Calculated properties

Q: What does r²SCAN give for hexagonal As2BaIr3 [P6/mmm]?
A: The average volume per atom is 18.6 Å³ per atom.

Task: estimate the r²SCAN result for triclinic P2S6Zn2 [P-1].
Answer: average volume per atom 22.1 Å³ per atom

Task: estimate the r²SCAN result for SrLaRu4As4 [C2/m].
Answer: average volume per atom 19.4 Å³ per atom

Q: What does r²SCAN give for TiFe2Co [F-43m]?
A: The average volume per atom is 12.3 Å³ per atom.

Q: What does r²SCAN give for Sr2MgCoO6 [Fm-3m]?
A: The average volume per atom is 11.4 Å³ per atom.

Q: What does GGA-PBE give for trigonal BeCO3 [P3121]?
A: The average volume per atom is 9.0 Å³ per atom.

Q: What does rev-vdW-DF2 give for orthorhombic Cl2NRe [Imm2]?
A: The average volume per atom is 19.4 Å³ per atom.

Task: estimate the r²SCAN+rVV10 result for monoclinic As2Ba2Ge [P21/c].
Answer: average volume per atom 31.2 Å³ per atom

Task: estimate the r²SCAN+rVV10 result for triclinic Be8K5O12Rb3 [P1].
Answer: average volume per atom 14.2 Å³ per atom

Task: estimate the GGA-PBE result for monoclinic Bi2O2Se3Sr2 [C2/m].
Answer: average volume per atom 25.4 Å³ per atom
Experiment gives Bi2O2Se3Sr2 (P21/c) a volume of 24.33 Å³/atom (295 K, diffraction).

Task: estimate the r²SCAN result for CuFeCl4 [I-4].
Answer: average volume per atom 25.2 Å³ per atom

Task: estimate the r²SCAN result for Li2MnReO6 [R-3].
Answer: average volume per atom 9.6 Å³ per atom

Task: estimate the r²SCAN result for triclinic Cu3O4Ti [P-1].
Answer: average volume per atom 11.8 Å³ per atom

Task: estimate the r²SCAN+rVV10 result for tetragonal F6HgPb2 [I4/mmm].
Answer: average volume per atom 14.9 Å³ per atom

Task: estimate the r²SCAN result for tetragonal BC2Sc2 [I4/mmm].
Answer: average volume per atom 11.8 Å³ per atom

Q: What does r²SCAN give for NaEuMo2O8 [I-4m2]?
A: The average volume per atom is 14.9 Å³ per atom.

Task: estimate the HSE result for triclinic LiMoO2 [P-1].
Answer: average volume per atom 9.1 Å³ per atom

Task: estimate the r²SCAN+rVV10 result for triclinic Cd2O6SrTe [P-1].
Answer: average volume per atom 13.1 Å³ per atom

Q: What does r²SCAN give for orthorhombic Mg2O4Tc [Imma]?
A: The average volume per atom is 11.1 Å³ per atom.

Task: estimate the r²SCAN+U result for orthorhombic F4MnNi [P21212].
Answer: average volume per atom 11.9 Å³ per atom

Task: estimate the r²SCAN result for cubic F6In2NaSc [Fm-3m].
Answer: average volume per atom 15.8 Å³ per atom

Q: What does HSEsol give for AgAlSi2P4 [I-42m]?
A: The average volume per atom is 19.2 Å³ per atom.

Q: What does r²SCAN+rVV10 give for rhombohedral KNi3PbS2 [R-3m]?
A: The average volume per atom is 20.6 Å³ per atom.

Task: estimate the r²SCAN result for hexagonal CrN2W [P-6m2] (ISPIN = 1).
Answer: average volume per atom 9.2 Å³ per atom